Computed values

InGa2Al3As6 (P3m1), +0.8% uniaxial strain along [11-20]; hybrid DFT (HSE06); effective mass of electrons: 0.17 m_0
MgSc2CSn (P4/mmm); HSE12s; electronic density of states near the Fermi level (within about 0.2 eV): 0.073 states/eV per atom
cubic PbPd7 (Fm-3m, no. 225), at the lattice parameters of Ag7Pb; DFT (r2SCAN); polycrystalline Poisson's ratio ν (Hill average): 0.389; longitudinal sound speed in the polycrystalline material: 2.672 km/s; polycrystalline shear wave velocity: 1.137 km/s; θD from the mean sound velocity: 144.5 K
trigonal zinc bromide (P-3m1, no. 164); DD-RSH-CAM; computed minimum vertical band gap: 5.460 eV
monoclinic AlNi4Ca4 (C2/m, no. 12); DFT (r2SCAN) (remark: doubtful); electronic density of states near the Fermi level (within about 0.2 eV): 0.489 states/eV per atom
monoclinic Ti5Te8 (C2/m, no. 12); DFT (PBEsol); ΔHf: -0.75 eV/atom
palmierite-type Ba3P2O8; hybrid DFT (HSE06); density: 5.214 g/cm^3; average distance from each atom to its closest neighbor: 1.799 Å; lattice constant a: 5.619 Å; unit cell dimension c: 21.04 Å; P-site bond length averaged over the 4 nearest neighbours: 1.542 Å [expt.: density = 5.25 g/cm³, a = 5.6, c = 21 Å]
NaGaCr2O8 (C2/m); hybrid DFT (HSE06); lattice constant a: 8.576 Å; cell length b: 5.447 Å; unit cell dimension c: 6.952 Å; density: 3.321 g/cm^3; average distance from each atom to its closest neighbor: 1.719 Å; conventional unit cell angle β: 89.89 deg
orthorhombic Ni3Ti (Pmmn, no. 59); PET-OMat-S (machine-learned potential) (remark: without LO-TO splitting); highest optical phonon frequency at Γ: 279 cm^-1
tetragonal Ni2Co2GeSi (P4mm, no. 99); DFT (PBEsol); density: 8.209 g/cm^3; average distance from each atom to its closest neighbor: 2.255 Å; lattice constant a: 3.387 Å; unit cell dimension c: 5.923 Å; Co-site bond length averaged over the 13 nearest neighbours: 2.664 Å
orthorhombic PbCu2S2Te (Imm2, no. 44); MACE-MPA-0 (machine-learned potential) (remark: doubtful: it relaxed to a cell whose proportions differ from the given one's by over 8%); Voigt–Reuss–Hill shear modulus: 8.01 GPa; Hill-averaged Young's modulus: 22.78 GPa; polycrystalline Poisson's ratio ν (Hill average): 0.422; longitudinal sound speed in the polycrystalline material: 3.141 km/s; polycrystalline shear wave velocity: 1.153 km/s; θD from the mean sound velocity: 134.8 K
tetragonal UGeO4 (I41/amd, no. 141); SevenNet-l3i5 (machine-learned potential) (remark: without LO-TO splitting); highest optical phonon frequency at Γ: 711 cm^-1
tetragonal MnTl2GeTe4 (I-42m, no. 121); DFT (PBEsol); bulk modulus B: 25 GPa
tetragonal WSbBi (I4/mmm, no. 139), uniaxial strain ε = +0.8% along [001]; SG4; electronic density of states near the Fermi level (within about 0.2 eV): 0.457 states/eV per atom
C4H12Cl2PtS2 (P21/c), at 1.5 GPa; r²SCAN+D3(BJ); volume: 10.3 A^3/atom
Nb9AsO25 (P4/n), +3% uniaxial strain along [110]; DFT (PBEsol); effective mass of electrons: 1.03 m_0
tetragonal NbSiSe (P4/nmm, no. 129), +0.8% equibiaxial strain in (001); rSCAN; electronic density of states near the Fermi level (within about 0.2 eV): 0.400 states/eV per atom
Ni6PtGe4 (P3m1); DFT (PBEsol); computed VBM–CBM gap: 0.00 eV
PuRh3 (Pm-3m), +2% biaxial strain in the (110) plane; rVV10; electronic density of states near the Fermi level (within about 0.2 eV): 4.071 states/eV per atom; mean magnitude of the group velocity on the Fermi surface: 1.077 10⁵ m/s; strain energy: 11.24 meV/atom; avg. in-plane stress (+ = tension): 5.523 GPa
triclinic MnNaPO5 (P-1, no. 2), +1.5% shear deformation between [001] and [010]; DFT (PBEsol); computed VBM–CBM gap: 0.71 eV
Hf3ZrS8 (R-3m), +3.6% uniaxial strain along [1-100]; DFT (LDA); computed VBM–CBM gap: 0.89 eV
trigonal AlAsSiS (P3m1, no. 156), +1% equibiaxial strain in (0001); DFT (LDA); median ħω of optical transitions: 4.470 eV
tetragonal SnPb4Se3Te2 (I4mm, no. 107), +2% equibiaxial strain in (001); GFN1-xTB (tight binding); strain energy: 18.74 meV/atom; avg. in-plane stress (+ = tension): 5.292 GPa
hexagonal magnesium nitride (P63/mmc, no. 194); DFT (r2SCAN); computed VBM–CBM gap: 1.95 eV [expt.: Mg3N2 (Ia-3): band gap = 2.8 eV]
monoclinic CeAs5 (P21/m, no. 11), at 3 gigapascals; hybrid DFT (HSE06) (remark: doubtful); spin polarisation near the Fermi level: 6.87 %
tetragonal strontium orthogermanate (I4/mmm, no. 139); vdW-DF-C09; ΔHf: -2.73 eV/atom
wurtzite beryllium selenide (P63mc, no. 186); hybrid DFT (HSE06); computed minimum vertical band gap: 5.034 eV; harmonic average of the effective mass of holes over crystal directions: 0.435 m_0 [expt.: BeSe (zincblende, F-43m): smallest direct gap = 5.5 eV (direct gap at zone centre)]
hexagonal HfBe2 (P6/mmm, no. 191), uniaxial strain ε = +1.5% along [11-20]; PET-MAD-S 1.6 (machine-learned potential); volume: 13.2 A^3/atom
rhombohedral Hg4PbSSe4 (R3m, no. 160); mBEEF (remark: doubtful: it includes the strain energy of another functional's geometry); ΔHf: -0.05 eV/atom
trigonal NiMnCl6 (P-31m, no. 162); PBE0; magnetic moment: 0.62 μB per atom
monoclinic AlIn3N2As2 (Pm, no. 6); PET-MAD-S 1.6 (machine-learned potential); volume: 22.2 A^3/atom
Sr2CrSbO6 (C2/m), spins parallel; DFT (LDA); max. atomic spin moment ms: 2.614 μB [expt.: Sr2CrSbO6 (P-1): ordered moment = 2.368 μB (for Cr, 2 K, neutron powder diffraction)]